Calculated properties

- FeRuCo3Ni3 in P-4m2, no. 115, +2% uniaxial strain along [100]: GGA-PBE average DOS within approximately ±0.2 eV of the Fermi level 1.151 states/eV per atom, DOS spin polarization near E_F -18.29 %, largest local spin magnetic moment μ_spin 2.749 μB, strain-induced change in total energy 1.988 meV atom⁻¹, stress along the uniaxial loading direction (positive for tension) 3.067 GPa
- TaWPt2Te8 in P2/m, no. 10: PET-MAD-S 1.6 (machine-learned potential) softest optical mode frequency at q = 0 (negative if unstable) -75.27 cm-1
- Sn2CGe in R3m, no. 160: GGA-PBE atomic volume 23.2 Å³/atom
- CdSnP2 in R3m, no. 160, +0.75% uniaxial strain along [0001]: GGA-PBEsol average Poisson strain -0.170 %
- C16 Zr2Ni, -1.6% biaxial strain in the (001) plane: BLYP atomic volume 18.9 Å³/atom [expt.: unstrained Zr2Ni (I4/mcm): volume = 18.47 Å³/atom (diffraction)]
- LiCu2Zn in P4/mmm, no. 123: r²SCAN calculated bandgap 0.00 eV
- SnCd4SeTe4 in R3m, no. 160: LDA atomic volume 26.3 Å³/atom
- NbMoTe4 in P-6m2, no. 187: rVV10 calculated bandgap 0.00 eV
- GeSiCSn in P3m1, no. 156: PBE+D3(BJ) calculated bandgap 0.00 eV
- In2GaP3 in Imm2, no. 44: LDA softest optical mode frequency at q = 0 (negative if unstable) 67.23 cm-1
- FePdB2 in I-4m2, no. 119, on the lattice of FeNiB2: GGA-PBE average DOS within approximately ±0.2 eV of the Fermi level 0.568 states/eV per atom, DOS spin polarization near E_F -70.84 %, largest local spin magnetic moment μ_spin 0.684 μB
- SnPbSi2O8 in Pm, no. 6, on the lattice of SnGeSi2O8: vdW-DF-cx average electron effective mass 0.40 m₀
- NbHf2C2N in P3m1, no. 156: GGA-PBEsol average DOS within approximately ±0.2 eV of the Fermi level 0.263 states/eV per atom, polarization-averaged intraband plasma energy 4.832 eV, Drude ħω_p (ab-plane component) 5.182 eV, unscreened plasma frequency along c 4.042 eV, bulk resistivity × MFP, directional mean 13.72 10⁻¹⁶ Ω m², ρλ perpendicular to the c-axis 12.09 10⁻¹⁶ Ω m²
- GaTe, sheet, +3% uniaxial strain in its plane, at right angles to a shortest lattice vector: HSE calculated minimum direct energy gap 2.457 eV
- TlInSSe in R3m, no. 160: SevenNet-l3i5 (machine-learned potential) atomic volume 26.3 Å³/atom
- La4Y2O9 in C2/m, no. 12, -2.25% biaxial strain in the (100) plane: RPBE (remark: doubtful) average electron effective mass 1.41 m₀
- γ-TiCu, +1% biaxial strain in the (100) plane, other dimensions held: EAM (force field) strain-induced change in total energy 2.029 meV atom⁻¹, mean biaxial stress (tension positive) 2.124 GPa
- TlFeVF6 in Imma: PBE+U net magnetization 0.00 Bohr magnetons per atom
- AgBiO2 in Pmc21: GGA-PBE average electron effective mass 0.37 m₀
- Zn2SiGeN4 in Pc, no. 7: GGA-PBEsol unit-cell edge length a 5.110 angstrom, length of lattice vector b 5.342 angstrom, c-axis length 8.121 angstrom, ρ 5.532 g/cc, mean distance to the closest neighbouring atom 1.832 angstrom, β angle of the conventional unit cell 128.9 degrees
- Cd2PtZn in P4/mmm, no. 123: GGA-PBEsol average DOS within approximately ±0.2 eV of the Fermi level 0.368 states/eV per atom, Fermi velocity averaged over the Fermi surface 9.003 10⁵ m/s
- Cr3Ir20C6 in Fm-3m: GGA-PBE unit-cell edge length a 11.40 angstrom
- LaLuO3 in P-3m1, no. 164: AM05 (remark: doubtful: it includes the strain energy of another functional's geometry) E_f -3.53 eV per atom
- AlB3N4 in P-6m2, no. 187: r2SCAN+rVV10 calculated bandgap 3.52 eV
- Mg2Zn3O5 in R3m, -1.6% biaxial strain in the (0001) plane: GGA-PBE atomic volume 12.1 Å³/atom
- PbSiCSn in P3m1, no. 156: PET-OMat-S (machine-learned potential) atomic volume 22.5 Å³/atom
- PbSi4C4Sn in P3m1, no. 156, +0.8% biaxial strain in the (0001) plane: rev-vdW-DF2 atomic volume 15.2 Å³/atom
- TaTi2SnSe8 in P2/m, no. 10, at 1 GPa: r2SCAN+D3(BJ) unit-cell edge length a 6.422 angstrom, length of lattice vector b 3.580 angstrom, c-axis length 11.92 angstrom, ρ 6.224 g/cc, mean distance to the closest neighbouring atom 2.577 angstrom, shortest Ta nearest-neighbour distance 2.567 angstrom
- GeHf2N4 in I-42d, no. 122: GGA-PBE C13 81.90 GPa, C33 257.7 GPa, C44 95.37 GPa, VRH Poisson's ratio 0.297, longitudinal wave velocity of the polycrystalline aggregate 5.200 km s⁻¹, polycrystalline shear wave velocity 2.793 km s⁻¹
- rock-salt BaO in Fm-3m: GGA-PBE bulk modulus B_0 70 GPa [expt.: bulk modulus = 74.06 GPa (298 K, isothermal)]
- Y2TaNbO8 in Immm: r²SCAN hole effective mass m_h* harmonically averaged over directions 2.269 m₀
- TlInAsBr in Fmmm: GGA-PBE E_f -0.35 eV per atom